Compound  Space group  Case  experimental value  Functional  Result
rhombohedral Al3As5GaIn  R3m, no. 160  (0001)-plane biaxial strain: +1.5%  -  GGA-PBE  calculated minimum direct band gap 0.262 eV
YAgTe2  P-421m  -  -  PET-OMat-S (machine-learned potential)  V/N 29.9 A^3/atom
Ga2NP  P-6m2  -  -  PBE+D3(BJ)  ΔH_f 0.43 eV atom⁻¹
orthorhombic SiSr2  Pnma, no. 62  (010)-plane biaxial strain: -1.5%  unstrained SiSr2 (Pnma): volume 33.35 Å³/atom (diffraction)  GGA-PBE  V/N 32.9 A^3/atom
monoclinic O5SbTa  Pm, no. 6  (001)-plane biaxial strain: -4.5%  -  GW (G0W0 from PBE)  calculated minimum direct band gap 4.446 eV
D03 Fe3Ga  Fm-3m  -  -  SevenNet-0 (machine-learned potential)  lowest q = 0 optical phonon frequency ν_opt (minus sign if imaginary) 137.8 cm^-1
MgSiN2  P3m1  -  MgSiN2 (Pna21): shear modulus 113 GPa (powder), Young's modulus 281 GPa (powder)  PBE+D3(BJ)  Voigt–Reuss–Hill shear modulus 84.18 GPa; VRH Young's modulus 213.8 GPa; C11 294.7 GPa; C12 104.9 GPa; C13 66.46 GPa
cubic AlGeNi2  Fm-3m, no. 225  in the unit cell of Ni2MnGe  -  MS2  calculated E_gap 0.00 eV